DFT results

- TiGe$_2$O$_6$ (C2/c), temperature: 300: Boltzmann equation in the hybrid HSE06 mean phonon thermal conductivity at 300 K from Boltzmann transport with the HSE06 hybrid functional 4.36 W/(m·K), lowest principal lattice thermal conductivity (LTC) at 300 K from an HSE06 phonon BTE calculation 3.39 W/(m·K), anisotropy factor κ$_{lat}$(max)/κ$_{lat}$(min) at T = 300 K from the BTE with the HSE06 hybrid functional 1.77, mean ratio of phonon linewidth to phonon frequency at 300 K from the Boltzmann equation with HSE06 force constants 2.15 %, κ$_C$/(κ$_P$ + κ$_C$) at 300 K (phonon BTE, HSE06) 9.98 %
- Sr$_2$CuCoN$_2$ (Pmmm), temperature: 300: Boltzmann equation in the hybrid HSE06 (remark: without scattering by spins) mean phonon thermal conductivity at 300 K from Boltzmann transport with the HSE06 hybrid functional 19.83 W/(m·K), lowest principal lattice thermal conductivity (LTC) at 300 K from an HSE06 phonon BTE calculation 6.88 W/(m·K), anisotropy factor κ$_{lat}$(max)/κ$_{lat}$(min) at T = 300 K from the BTE with the HSE06 hybrid functional 4.54
- Cu$_2$SnSe$_2$S (Cc), temperature: 300: Boltzmann equation in the hybrid HSE06 mean phonon thermal conductivity at 300 K from Boltzmann transport with the HSE06 hybrid functional 2.43 W/(m·K), lowest principal lattice thermal conductivity (LTC) at 300 K from an HSE06 phonon BTE calculation 2.36 W/(m·K), anisotropy factor κ$_{lat}$(max)/κ$_{lat}$(min) at T = 300 K from the BTE with the HSE06 hybrid functional 1.08, mean ratio of phonon linewidth to phonon frequency at 300 K from the Boltzmann equation with HSE06 force constants 5.54 %, κ$_C$/(κ$_P$ + κ$_C$) at 300 K (phonon BTE, HSE06) 6.84 %
- ordered InSb$_{0.25}$As$_{0.75}$ (P$\bar{4}$3m), temperature: 300: Boltzmann equation in the hybrid HSE06 mean phonon thermal conductivity at 300 K from Boltzmann transport with the HSE06 hybrid functional 17.09 W/(m·K), lowest principal lattice thermal conductivity (LTC) at 300 K from an HSE06 phonon BTE calculation 17.09 W/(m·K), anisotropy factor κ$_{lat}$(max)/κ$_{lat}$(min) at T = 300 K from the BTE with the HSE06 hybrid functional 1.00, mean ratio of phonon linewidth to phonon frequency at 300 K from the Boltzmann equation with HSE06 force constants 1.04 %, κ$_C$/(κ$_P$ + κ$_C$) at 300 K (phonon BTE, HSE06) 0.96 %
- Bi$_2$MgTiO$_6$ (bismuth magnesium titanate) (R3), temperature: 300: Boltzmann equation in the hybrid HSE06 mean phonon thermal conductivity at 300 K from Boltzmann transport with the HSE06 hybrid functional 2.33 W/(m·K), lowest principal lattice thermal conductivity (LTC) at 300 K from an HSE06 phonon BTE calculation 2.21 W/(m·K), anisotropy factor κ$_{lat}$(max)/κ$_{lat}$(min) at T = 300 K from the BTE with the HSE06 hybrid functional 1.08, mean ratio of phonon linewidth to phonon frequency at 300 K from the Boltzmann equation with HSE06 force constants 5.91 %, κ$_C$/(κ$_P$ + κ$_C$) at 300 K (phonon BTE, HSE06) 26.24 %
- MgTe (magnesium telluride) (F$\bar{4}$3m), temperature: 300: Boltzmann equation in the hybrid HSE06 mean phonon thermal conductivity at 300 K from Boltzmann transport with the HSE06 hybrid functional 17.63 W/(m·K), lowest principal lattice thermal conductivity (LTC) at 300 K from an HSE06 phonon BTE calculation 17.63 W/(m·K), anisotropy factor κ$_{lat}$(max)/κ$_{lat}$(min) at T = 300 K from the BTE with the HSE06 hybrid functional 1.00, mean ratio of phonon linewidth to phonon frequency at 300 K from the Boltzmann equation with HSE06 force constants 0.80 %, κ$_C$/(κ$_P$ + κ$_C$) at 300 K (phonon BTE, HSE06) 1.00 %
- B1 strontia, temperature: 300: Boltzmann equation in the hybrid HSE06 mean phonon thermal conductivity at 300 K from Boltzmann transport with the HSE06 hybrid functional 11.64 W/(m·K), lowest principal lattice thermal conductivity (LTC) at 300 K from an HSE06 phonon BTE calculation 11.64 W/(m·K), anisotropy factor κ$_{lat}$(max)/κ$_{lat}$(min) at T = 300 K from the BTE with the HSE06 hybrid functional 1.00, mean ratio of phonon linewidth to phonon frequency at 300 K from the Boltzmann equation with HSE06 force constants 2.99 %, κ$_C$/(κ$_P$ + κ$_C$) at 300 K (phonon BTE, HSE06) 1.00 %; vs expt.: thermal conductivity = 10 W/(m K) (300 K)
- ordered CaHg$_{0.5}$Cd$_{0.5}$Se$_2$ (I$\bar{4}$2m), temperature: 300: Boltzmann equation in the hybrid HSE06 mean phonon thermal conductivity at 300 K from Boltzmann transport with the HSE06 hybrid functional 1.45 W/(m·K), lowest principal lattice thermal conductivity (LTC) at 300 K from an HSE06 phonon BTE calculation 0.97 W/(m·K), anisotropy factor κ$_{lat}$(max)/κ$_{lat}$(min) at T = 300 K from the BTE with the HSE06 hybrid functional 1.74, mean ratio of phonon linewidth to phonon frequency at 300 K from the Boltzmann equation with HSE06 force constants 3.10 %, κ$_C$/(κ$_P$ + κ$_C$) at 300 K (phonon BTE, HSE06) 8.00 %